Calculations on Rb2LiSbCl6 (Fm-3m) with r2SCAN yield an incompressibility of 24 GPa.

With r2SCAN, we obtain for CsBaI3 (Pnma) an incompressibility of 11 GPa.

With r2SCAN, we obtain for Na2B2Se7 (C2/c) an incompressibility of 21 GPa.

Calculations on trimagnesium dinitride (Ia-3) with r2SCAN yield an incompressibility of 119 GPa.

Calculations on olivine-type cadmium orthogermanate with r2SCAN+rVV10 yield an incompressibility of 121 GPa.

Calculations on PaN (Fm-3m) with r2SCAN yield an incompressibility of 234 GPa.

With r2SCAN, we obtain for Ca4Al6O12Te (I-43m) an incompressibility of 93 GPa.

With r2SCAN+rVV10, we obtain for CDA (Fdd2) an incompressibility of 27 GPa.

With r2SCAN+rVV10, we obtain for AgIn2Te3I (Cm) an incompressibility of 24 GPa.

With r2SCAN, we obtain for titanium(II) selenide (Pnma) an incompressibility of 107 GPa.

Calculations on CuGeSiP3 (Cc) with r2SCAN yield an incompressibility of 97 GPa.

With r2SCAN, we obtain for GaSiO3 (P1) an incompressibility of 48 GPa.

With PBEsol, we obtain for GdHg3 (P6_3/mmc) an incompressibility of 71 GPa.

Calculations on B19 MoIr (Pmma) with r2SCAN yield an incompressibility of 332 GPa.

Measurements on MgTi2O5 (Cmcm) find a bulk modulus of 158 GPa (karrooite (pseudobrookite type), disordered cations, K' fixed at 4, high-pressure X-ray diffraction). Calculations on karrooite (magnesium dititanate) with r2SCAN+U yield an incompressibility of 177 GPa.

With r2SCAN, we obtain for YNiSn (P-62m) an incompressibility of 101 GPa.

Calculations on Fe2Ni3 (P4/mmm) with r2SCAN yield an incompressibility of 202 GPa.

With r2SCAN, we obtain for InGeS3 (P-31m) an incompressibility of 25 GPa.

Calculations on Pd3S8 (P-1) with r2SCAN yield an incompressibility of 54 GPa.

Calculations on BaAg3Al2 (Cmcm) with r2SCAN yield an incompressibility of 60 GPa.

Experimentally, Ti3Al (P63/mmc) has a bulk modulus of 113 GPa. Calculations on trititanium aluminide (P6_3/mmc) with r2SCAN yield an incompressibility of 121 GPa.

With r2SCAN+U, we obtain for MgFe3O5 (Cmcm) an incompressibility of 183 GPa.

Calculations on Ti5Fe3 (Immm) with r2SCAN yield an incompressibility of 90 GPa.

Calculations on Mg5VO6 (P2/m) with r2SCAN+U yield an incompressibility of 170 GPa.

With r2SCAN+U, we obtain for Ba2CoO4 (P2_1/c) an incompressibility of 65 GPa.

Calculations on Ba10Cu5O17 (P-1) with r2SCAN yield an incompressibility of 85 GPa.

Calculations on Ni2RhP (Cmcm) with r2SCAN yield an incompressibility of 236 GPa.

With r2SCAN, we obtain for ScMnPt6 (P4/mmm) an incompressibility of 222 GPa.

With r2SCAN, we obtain for Zr3Fe4Ge4 (Immm) an incompressibility of 140 GPa.

With r2SCAN, we obtain for Hf3SnO8 (P1) an incompressibility of 215 GPa.

Calculations on Nd2Cu2Hg (Cmmm) with r2SCAN yield an incompressibility of 68 GPa.

Calculations on vanadium sesquisulfide (P2_1/m) with r2SCAN yield an incompressibility of 74 GPa.